Calculated properties

crystal, symmetry, system, theory, remark, result, experiment
AlB2N2P, I-4m2, uniaxially strained by -1.5% along [110], PET-OMAD-S+D3(BJ) (machine-learned potential), -, atomic volume 9.1 A^3/atom, -
Ca4TeSF4, C2/m, -, SevenNet-0 (machine-learned potential), -, modulus of rigidity (Hill average) 25.65 GPa; Hill Young's modulus E_H 65.33 GPa; ν_VRH 0.273; longitudinal wave velocity of the polycrystalline aggregate 4.968 km s⁻¹; transverse acoustic velocity v_T in polycrystalline form 2.775 km s⁻¹; θ_D from elastic constants 340.3 K, -
CuZnGa, P-62m, -, PBEsol, -, atomic volume 13.8 A^3/atom, -
Tl2SCl6, Fm-3m, -, vdW-DF-C09, -, formation energy per atom -1.07 eV atom⁻¹, -
B4AsP3, P-43m, -, PET-OMAD-S (machine-learned potential), -, "modulus of rigidity (Hill average) 126.3 GPa; Hill Young's modulus E_H 296.8 GPa; Γ-point frequency of the computational cell's topmost phonon branch 769.9 cm⁻¹; enthalpy of mixing ΔH_mix from the F-43m end members BP and BAs 12.40 meV per atom; ν_VRH 0.175; hardness (Vickers, empirical estimate) 19.07 GPa", -
Ti2Mo2S5Te3, P3m1, -, r²SCAN+D3(BJ), -, lowest zone-centre optic mode frequency (negative when imaginary) 16.07 cm⁻¹, -
La2AsS, P4/mmm, -, N12, -, atomic volume 26.5 A^3/atom, -
K2Mg2Si2O7, P-31m, -, PBEsol, without LO-TO splitting, ω_max(Γ) 920 cm⁻¹, -
Ga2PN, Cm, -, r2SCAN, -, atomic volume 15.5 A^3/atom, -
cubic InN, -, -, AM05, -, atomic volume 15.5 A^3/atom, InN (P63mc): volume = 15.39 Å³/atom (diffraction)
Au2GeSb, R-3m, -, HSE06, -, theoretical band gap 0.00 eV, -
CoPdAs, F-43m, fixed RuPdAs cell, HSE06, -, theoretical band gap 0.00 eV, -
AuCu2VSe4, P-42m, -, r²SCAN+SOC, -, CBM effective mass 1.51 m0, -
MgAl2TiO6, R3, -, BEEF-vdW, -, formation energy per atom -3.01 eV atom⁻¹, -
TiMnRu2, P4/mmm, -, r²SCAN-L, -, DOS near E_F (about ±0.2 eV) 0.514 states/eV per atom; mean Fermi velocity ⟨v_F⟩ 4.186 10⁵ m/s; spin polarisation near the Fermi level 58.09 %; max. atomic spin moment m_s 3.272 μ_B, -
Fr2TlInCl6, Fm-3m, -, PET-MAD-S 1.6+D3(BJ) (machine-learned potential), -, atomic volume 33.2 A^3/atom, -
CSe2, Pa-3, -, r²SCAN+D3(BJ), -, formation energy per atom 0.66 eV atom⁻¹, -
PtZn2Au, P4/mmm, -, optB86b-vdW, -, DOS near E_F (about ±0.4 eV) 0.293 states/eV per atom, -
CoPtNi2N, P4/mmm, -, MACE-MPA-0 (machine-learned potential), not the ground state, atomic volume 10.9 A^3/atom, -
Pd2AgZn, P4/mmm, -, AM05, -, DOS near E_F (about ±0.2 eV) 0.243 states/eV per atom, -
CaHg2Sb2, P-3m1, -, LDA (VWN), -, DOS near E_F (about ±0.2 eV) 0.160 states/eV per atom, -
ZrRuAg2, P4/mmm, -, PBEsol, -, lowest zone-centre optic mode frequency (negative when imaginary) 121.9 cm⁻¹; 300 K lattice-scattering resistivity in the basal plane 14.75 micro-ohm cm; phonon-limited resistivity along the c axis at 300 K 10.83 micro-ohm cm; EPC constant λ 0.072; average distance an electron travels between collisions at 300 K 40.27 nm, -
SnCl3Br, Pmn21, -, rVV10, -, atomic volume 31.6 A^3/atom, -
Ag2Cu3, R-3m, -, MACE-MPA-0 (machine-learned potential), without LO-TO splitting, ω_max(Γ) 268 cm⁻¹, -
TiRhAg, C2/c, -, PET-OMat-S (machine-learned potential), -, atomic volume 15.8 A^3/atom, -
Co5Pt, Cmmm, -, EAM (force field), -, lowest zone-centre optic mode frequency (negative when imaginary) 128.4 cm⁻¹, -
wurtzite BeO, -, "[1-100], [11-20] shear strain component = +2.25%", r²SCAN+D3(BJ)-ATM, -, static relative permittivity 6.9, unstrained BeO (P63mc): static permittivity = 6.5 (298 K)
MgAl3O, Pm-3m, -, HSE06, -, theoretical band gap 0.00 eV, -
W2CoIr3, R-3m, fixed Nb2CoIr3 cell, PBEsol, -, net magnetization 0.24 μB/atom, -
GaAlPSb, P-4m2, at 1.5 GPa, r2SCAN, -, unit-cell edge length a 4.075 Å; unit-cell edge length c 11.56 Å; ρ 4.317 g cm⁻³; average distance from each atom to its closest neighbor 2.453 Å; d_min(Sb–first shell) 2.585 Å; distance from antimony to the furthest atom in its first coordination sphere 2.601 Å, -
Li3PO4, P-3m1, -, LDA, doubtful, hole effective mass (harmonic mean over directions) 3.103 m0, -
Be2SnSiP4, I-4, +1% biaxial strain in the (001) plane, HSE06, -, theoretical lowest direct bandgap 1.911 eV, -